DFT results

* CsZnGaF6 in P312: r2SCAN meta-GGA formation energy -2.88 eV/atom
* sodium calcium lanthanum chloride NaCaLaCl$_6$ in No. 143: HISS (remark: doubtful) harmonic mean of the directional hole effective masses 2.316 m₀
* intermetallic SrAgZnGa in No. 160, in the unit cell of SrPdZnGa: HISS calculated band-gap energy 0.00 eV
* intermetallic Pt$_4$AgTiCu$_4$ in No. 47, under an applied pressure of 20 GPa: r2SCAN meta-GGA lowest optical phonon frequency at Γ (imaginary shown as negative) 50.48 cm^-1
* intermetallic SrCaAu$_2$Zn$_2$ in No. 164: GGA-PBEsol calculated band-gap energy 0.00 eV
* Al$_5$N$_4$As in No. 119: HSE06 hybrid DFT mean atomic volume 12.2 Å^3/atom
* Cu3Pt in R-3m, on the lattice of Cu3Ni: r2SCAN meta-GGA mean nearest-neighbour distance 2.439 angstrom, ⟨d⟩ from the Pt site to its 8 NNs 2.439 angstrom
* rubidium sodium yttrium chloride RbNa$_2$YCl$_6$ in No. 146: PET-OMAD-S (machine-learned potential) B$_0$ 17 GPa
* intermetallic VNbMo$_4$ in No. 164: OFR2 (remark: doubtful) DOS near E$_F$ (about ±0.2 eV) 0.508 states/eV per atom
* intermetallic NiCu$_4$ in No. 87: r2SCAN meta-GGA crystallographic density D$_x$ 9.292 g/cm³, mean nearest-neighbour distance 2.500 angstrom, lattice parameter along the a axis 5.604 angstrom, cell parameter along the c axis 3.561 angstrom, ⟨d⟩ from the Ni site to its 12 NNs 2.507 angstrom
* cesium potassium iodide CsK$_2$I$_3$ in No. 164: SCAN calculated lowest direct band-gap energy E$_{dir}$ 4.400 eV
* intermetallic Mg$_3$RhCu$_2$ in No. 164: HISS calculated band-gap energy 0.00 eV
* indium bismuth antimonide In$_2$BiSb in No. 99: GGA-PBEsol mean atomic volume 28.4 Å^3/atom
* intermetallic RuCo$_5$ in No. 189: GGA-PBEsol crystallographic density D$_x$ 10.19 g/cm³, mean nearest-neighbour distance 2.460 angstrom, lattice parameter along the a axis 4.311 angstrom, cell parameter along the c axis 4.005 angstrom, ⟨d⟩ from the Ru site to its 12 NNs 2.487 angstrom
* hafnium indium telluride HfInTe$_2$ in No. 166: r2SCAN meta-GGA DOS near E$_F$ (about ±0.2 eV) 0.506 states/eV per atom, Fermi-surface average of v$_F$ 5.350 10⁵ m/s, intraband plasma frequency ω$_p$ (isotropic average) 3.688 eV, in-plane Drude plasma frequency 4.356 eV, c-axis Drude plasma frequency 1.687 eV, orientation-averaged ρλ product 22.44 10⁻¹⁶ Ω m²
* CdGa$_2$Se$_2$Te$_2$ in No. 5: GGA-PBEsol (remark: without LO-TO splitting) ω$_{max}$(Γ) 234 cm^-1
* ZnHg$_3$S$_2$Te$_2$ in No. 160: r2SCAN meta-GGA mean atomic volume 28.9 Å^3/atom
* molybdenum tantalum niobium carbide MoTa$_2$NbC$_4$ in No. 47: GGA-PBEsol B$_0$ 341 GPa
* intermetallic W$_5$Ru$_3$ in No. 123: HSEsol calculated band-gap energy 0.00 eV
* barium calcium zinc telluride BaCa$_3$ZnTe$_5$ in No. 8: GGA-PBEsol calculated band-gap energy 1.26 eV
* Al$_4$CN$_2$O in No. 121: PET-OMAD-S (machine-learned potential) Tr(κ$_L$)/3 at 300 K 84.34 W/m-K, lattice thermal conductivity perpendicular to the c axis at 300 K 85.02 W/m-K, c-axis κ$_{lat}$ at 300 K 82.98 W/m-K, directionally averaged lattice thermal conductivity at 300 K without isotope scattering 84.46 W/m-K
* magnesium aluminum gallium oxide Mg$_2$Al$_3$GaO$_8$ in No. 166: r2SCAN meta-GGA electron effective mass 0.37 m₀
* V2Ga3 in C2/m, on the lattice of V2Al3: HSE12 calculated band-gap energy 0.00 eV
* intermetallic MgPdGa in No. 107: MACE-MPA-0 (machine-learned potential) (remark: without LO-TO splitting) ω$_{max}$(Γ) 263 cm^-1
* calcium magnesium nitride CaMg$_2$N$_2$ in No. 164, ε = -2.25% along [0001], all other strain components zero: GGA-PBEsol calculated band-gap energy 2.27 eV; vs expt.: unstrained CaMg2N2 (trigonal P-3m1): band gap 3.2 eV (powder, 300 K, diffuse reflectance)
* zinc sulfide ZnS in No. 156: GGA-PBEsol mean atomic volume 19.2 Å^3/atom; vs expt.: ZnS (8-layer polytype, P63mc): volume 19.71 Å³/atom (diffraction)
* copper indium aluminum sulfide CuIn$_4$AlS$_8$ in No. 111: HISS+SOC calculated lowest direct band-gap energy E$_{dir}$ 2.393 eV
* LuScAs$_2$O$_8$ in No. 82: optB88-vdW mean atomic volume 11.0 Å^3/atom
* ordered Ba$_{0.5}$Ca$_{0.5}$Te in No. 160, in the unit cell of BaSrTe$_2$: AK13 calculated band-gap energy 3.21 eV
* Ba3In2O5Se in P4/mmm: GGA-PBEsol calculated lowest direct band-gap energy E$_{dir}$ 0.388 eV
* manganese beryllium zinc oxide MnBeZn$_2$O$_4$ in No. 121, in the unit cell of MgBeZn$_2$O$_4$: GGA-PBEsol magnetic moment 0.62 Bohr magnetons per atom
* ordered RhCd$_{0.5}$Hg$_{1.5}$ in No. 65, ε = +3% along [010], all other strain components zero: SOGGA11 DOS near E$_F$ (about ±0.2 eV) 0.426 states/eV per atom, strain energy per atom 4.634 meV per atom, σ (uniaxial, tension positive) 3.405 GPa